First-principles data

Crystal, Symmetry, System, measured, Functional, Incompressibility [GPa]
body-centered cubic elemental lithium, -, -, bulk modulus 11.5 GPa (compressibility), AM05, 13
B2NP, P3m1, -, -, LDA, 232
V3HfCN3, P4mm, -, -, GFN1-xTB (tight binding), 217
VW2MoC4, Pmm2, -, -, GGA-PBEsol, 367
Sn3WO8, Immm, -, -, PET-OMAD-S (machine-learned potential), 146
B2 PdCa, -, -, -, PET-OMAD-S (machine-learned potential), 60
Si2GeSn, P-4m2, "biaxial ε_∥ = -1.5%, (001) plane", -, GGA-PBEsol, 76
Li8Se3O, Pm-3m, -, -, PET-OMAD-S+D3(BJ) (machine-learned potential), 48
lanthanum monophosphide, P63/mmc, -, LaP (Fm-3m): bulk modulus 67 GPa, GGA-PBEsol, 72
NaCl-type barium monoselenide, -, "biaxial ε_∥ = -1.5%, (001) plane", unstrained BaSe (Fm-3m): bulk modulus 41.5 GPa, GGA-PBEsol, 45
AlWCN, P3m1, -, -, PET-MAD-S 1.6 (machine-learned potential), 230
TiV2CN2, P-6m2, -, -, SevenNet-0 (machine-learned potential), 261
W7Ta, Pm-3, -, -, EAM (force field), 278
CaBe2As2, P-3m1, -, -, GGA-PBEsol, 75
PdBe, Pm-3m, in the unit cell of PdCu, -, GGA-PBEsol, 79
hexagonal magnesium diboride, -, -, bulk modulus 151 GPa (X-ray powder diffraction in diamond anvil cell), GGA-PBEsol, 153
AlH3, R-3c, +0.75% biaxial strain in the (0001) plane, unstrained AlH3 (R-3c): bulk modulus 40 GPa, GGA-PBEsol, 35
TiTaAg2, P-6m2, -, -, PET-OMAD-S (machine-learned potential), 137
TaNb2C3, P-3m1, -, -, GGA-PBEsol, 328
TaRuN, P4/nmm, -, -, GGA-PBEsol, 321
BeZnS2, P3m1, -, -, GGA-PBEsol, 85
CuAg3I4, P-43m, -, -, GGA-PBE, 29
alpha-germanium(II) telluride, -, -, "bulk modulus 38.7 GPa (rhombohedral, ceramic, 300 K, derived from ultrasonic sound velocities)", GGA-PBEsol, 44
body-centered cubic columbium, -, pressure: 1.5 GPa, "Nb (bcc, Im-3m) at ambient pressure: bulk modulus 170.3 GPa (polycrystal, 298 K)", GGA-PBEsol, 186
rock-salt KCl, Fm-3m, -, bulk modulus 18.1 GPa (adiabatic), GGA-PBEsol, 19
wurtzite zinc monosulfide, -, -, bulk modulus 76 GPa (single crystal), GGA-PBEsol, 79
NiAs-type nickel sulphide, -, -, "bulk modulus 156 GPa (NiAs type, isothermal, powder XRD)", GGA-PBEsol, 160
rock-salt ZrC, Fm-3m, at 6 GPa, ZrC (Fm-3m) at ambient pressure: bulk modulus 206 GPa (298 K), GGA-PBE, 247
Cd3SnTe4, P4/mmm, -, -, PET-OMAD-S (machine-learned potential), 49
NiCuAl, Imm2, -, -, GGA-PBEsol, 165
AlCu, P63/mmc, -, -, PET-MAD-S 1.6 (machine-learned potential), 107
AlB2-type titanium diboride, P6/mmm, pressure: 5 GPa, TiB2 (P6/mmm) at ambient pressure: bulk modulus 244 GPa, PET-OMAD-S (machine-learned potential), 263